DFT results

orthorhombic PbGaBO₄ in Pnma, No. 62 was studied in PBEsol, where its theoretical largest Eg near the Fermi energy equals 3.122 eV and its theoretical E_LUMO − E_HOMO equals 3.122 eV.
Within N12, a V_Ti⁰ center in tetragonal SrCaTi₂O₆ (strontium calcium titanium oxide) in I-42m, No. 121 (40-atom host supercell) is found to have a theoretical largest Eg near the Fermi energy of 1.686 eV and a theoretical E_LUMO − E_HOMO of 0.000 eV.
An Iᵢ⁰ center in tetragonal Cs₂ThBr₅I in I4mm, No. 107 (36-atom host supercell) was studied in HSE06, where its theoretical largest Eg near the Fermi energy equals 3.350 eV, its theoretical E_LUMO − E_HOMO equals 1.012 eV, its net spin magnetic moment per cell equals 1 μB and its maximum site-projected spin moment equals 0.663 μB.
Experimentally, undoped Ba2WO5 (Pnma) has a band gap of 3.9 eV (powder, UV-vis diffuse reflectance). Ru substituting for W in Ba2WO5 in Pnma (1 in 4) was studied in r²SCAN+D3(BJ), where its theoretical largest Eg near the Fermi energy equals 1.084 eV and its theoretical E_LUMO − E_HOMO equals 0.374 eV.